DFT results

r2SCAN meta-GGA run on Mo2N (Cmcm) finished: computed VBM–CBM gap = 0.0 eV; vs measured: Mo2N (phase not stated): band gap = 0 eV (a metal, no gap)
HSE06 hybrid DFT run on K2InGaSn4 (P212121, no. 19) finished: computed VBM–CBM gap = 0.9 eV
r2SCAN+U run on Mg30ZnCrO32 (P4/mmm, no. 123) finished: computed VBM–CBM gap = 1.6 eV
HSE06 hybrid DFT run on CaPb4Se5 (R-3m) finished: computed VBM–CBM gap = 1.1 eV
HSE06 hybrid DFT run on Cs2WSe4 (Pnma, no. 62) finished: computed VBM–CBM gap = 2.3 eV
HSE06 hybrid DFT run on Al2TeO6 (Pbcn, no. 60) finished: computed VBM–CBM gap = 4.5 eV
HSE06 hybrid DFT run on LiLuTi2O6 (Pmc21) finished: computed VBM–CBM gap = 5.0 eV
HSE06 hybrid DFT run on Ca2CdBi2 (Pm, no. 6) finished: computed VBM–CBM gap = 0.1 eV
r2SCAN meta-GGA run on BiScTe2 (R-3m) finished: computed VBM–CBM gap = 0.0 eV
HSE06 hybrid DFT run on Zn(OH)2·H2O (R3) finished: computed VBM–CBM gap = 5.5 eV
DD-r2SCANH with spin-orbit coupling run on Ba3Al2TiO4(BO3)2F2 (Amm2, no. 38) finished: computed VBM–CBM gap = 6.5 eV
r2SCAN meta-GGA run on NiCuBe6 (Fm-3m, no. 225) finished: computed VBM–CBM gap = 0.0 eV
r2SCAN meta-GGA run on Cu2ZnSiTe2S2 (C2, no. 5) finished: computed VBM–CBM gap = 1.1 eV
HSE06+D3 run on Li6YBi2Sb (R3m, no. 160) (remark: without spin-orbit coupling) finished: computed VBM–CBM gap = 0.2 eV
r2SCAN+rVV10 run on SmHgW2O8 (P-1, no. 2) (remark: 4f levels left out) finished: computed VBM–CBM gap = 3.2 eV
HSE06 hybrid DFT run on BaTiWO6 (Pmc21, no. 26) finished: computed VBM–CBM gap = 3.1 eV
HSE06 hybrid DFT run on BaCu (P63/mmc, no. 194) finished: computed VBM–CBM gap = 0.0 eV
DD-r2SCANH with spin-orbit coupling run on InSnTaO6 (P312, no. 149) finished: computed VBM–CBM gap = 5.5 eV
r2SCAN meta-GGA run on YPtRh2O6 (Cmmm, no. 65) finished: computed VBM–CBM gap = 0.0 eV
an optimally tuned hybrid with spin-orbit coupling run on AgCuSb2Se4 (P21/m, no. 11) finished: computed VBM–CBM gap = 1.2 eV
r2SCAN meta-GGA run on WCo6Ga (Fm-3m, no. 225) finished: computed VBM–CBM gap = 0.0 eV
HSE06 hybrid DFT run on LiMgScTeSe2 (R3m, no. 160) finished: computed VBM–CBM gap = 1.6 eV
DD-r2SCANH with spin-orbit coupling run on GaSe (P-6m2) finished: computed VBM–CBM gap = 2.2 eV; vs measured: band gap = 2.0 eV (300 K)
r2SCAN meta-GGA run on vacancy-ordered double perovskite cesium chlorostannate finished: computed VBM–CBM gap = 3.2 eV; vs measured: optical gap = 4.66 eV (diffuse reflectance)